| Compound | Space group | Case | lab value | Theory | Remark | Result |
|---|---|---|---|---|---|---|
| monoclinic SnGeS$_{2}$Te$_{2}$ | Pm | - | - | optB88-vdW | - | calculated band gap E$_{g}$ 0.00 eV |
| monoclinic AlGa$_{3}$O$_{6}$ | Cm | at p = 2.5 GPa | - | PBE | - | average volume per atom 10.4 A^3/atom |
| AlB2-type Al$_{2}$Th | - | uniaxial strain ∥ [0001]: -1.2% | - | MACE-MPA-0 (machine-learned potential) | - | lowest Γ-point phonon frequency excluding acoustic modes (imaginary reported as negative) 145.2 cm-1 |
| tetragonal NiCoHfSi$_{2}$ | I$\bar{4}$m2 | (001) biaxial strain, ε = +1.2% | - | PBEsol | - | unit cell dimension a 3.735 Å; unit-cell parameter c 9.557 Å; volumetric mass density 8.775 g/cc; mean NN distance 2.370 Å; minimum first-shell coordination distance d$_{min}$ of Co 2.242 Å; maximum distance from Co to its first-shell neighbors 2.242 Å |
| CaGe2 | P63mc | - | - | LDA | - | calculated band gap E$_{g}$ 0.00 eV |
| γ-Nb4N3 | I4/mmm | +3% biaxial strain in the (001) plane | - | PW91 | - | D(E) averaged from about 0.2 eV below to about 0.2 eV above E$_{F}$ 0.431 states/eV per atom |
| YZnTlC2 | P-4m2 | - | - | rev-vdW-DF2 | doubtful | D(E) averaged from about 0.2 eV below to about 0.2 eV above E$_{F}$ 0.375 states/eV per atom |
| In3TeSeS | Cm | +2% biaxial strain in the (100) plane, other dimensions held | - | PBE+D3(BJ) | - | calculated band gap E$_{g}$ 0.34 eV |
| FeB-type hafnium monosilicide | - | (001) biaxial strain, ε = -3% | - | rev-vdW-DF2 | - | D(E) averaged from about 0.2 eV below to about 0.2 eV above E$_{F}$ 0.244 states/eV per atom |
| rock-salt mercury telluride | - | NaCl-type starting structure | HgTe (F-43m): volume = 34.01 Å³/atom (diffraction) | PBE | - | average volume per atom 29.0 A^3/atom |
| rhombohedral GaTlSeTe | R3m | - | - | MACE-MPA-0+D3(BJ) (machine-learned potential) | - | lowest Γ-point phonon frequency excluding acoustic modes (imaginary reported as negative) 36.71 cm-1 |
| tetragonal Te$_{3}$MoO$_{12}$ | P4/m | - | - | PBEsol | - | volumetric mass density 5.368 g/cc; mean NN distance 1.899 Å; unit cell dimension a 5.230 Å; unit-cell parameter c 7.584 Å; average Te-site bond length (5 nearest neighbors) 1.909 Å |
| Al3PBiSb | P3m1 | - | - | LDA | - | calculated band gap E$_{g}$ 0.00 eV |
| Ga4Al4P7As | P3m1 | -0.5% uniaxial strain along [0001] | - | PBE+D3 | - | CBM effective mass 0.33 m_e |
| cubic TaSrO$_{3}$ | Pm$\bar{3}$m | lattice fixed to that of SrRuO$_{3}$ | - | PBE | doubtful | D(E) averaged from about 0.2 eV below to about 0.2 eV above E$_{F}$ 0.199 states/eV per atom |
| InAlNSb | Cm | -2% biaxial strain in the (010) plane | - | PBEsol | - | mean in-plane stress (negative in compression) -1.848 GPa |
| tetragonal Zr$_{2}$LaNaO$_{6}$ | I$\bar{4}$2m | (001) biaxial strain, ε = -1.5% | - | PBE | - | out-of-plane strain ε$_{⊥}$ for the (001) orientation 0.987 % |
| hexagonal CrSi$_{2}$ (chromium disilicide) | P6$_{4}$22 | uniaxial strain ∥ [0001]: +1.2% | unstrained CrSi2 (P6422): highest zone-centre phonon = 456 cm⁻¹ (single crystal, 295 K, circularly polarised Raman) | PBEsol | without LO-TO splitting | highest-frequency Γ mode without LO–TO splitting 475 cm-1 |
| tetragonal NbCs$_{3}$O$_{8}$ | I$\bar{4}$2m | - | - | SCAN | doubtful | m$_{h}$* (harmonic average over directions) 4.907 m_e |
| MoSSe | - | sheet, +3% biaxial strain in its plane | - | WC | - | CBM effective mass 0.43 m_e |
| orthorhombic SnGeO$_{4}$ | Cmmm | uniaxial strain ∥ [001]: -1.5% | - | PBEsol | - | average volume per atom 10.7 A^3/atom |
| rhombohedral PtZr$_{3}$S$_{8}$ | R$\bar{3}$m | (11$\bar{2}$0) in-plane biaxial strain of -3%, no out-of-plane cell relaxation | - | PET-OMat-S (machine-learned potential) | - | elastic strain energy 12.29 meV per atom; mean in-plane stress (negative in compression) -3.155 GPa |
| CsCl-type rhodium aluminide | - | at p = 7.5 GPa | - | r2SCAN | - | average volume per atom 12.9 A^3/atom |
| trigonal K$_{4}$SbNbO$_{6}$ | P3 | - | - | PBE | - | CBM effective mass 1.70 m_e |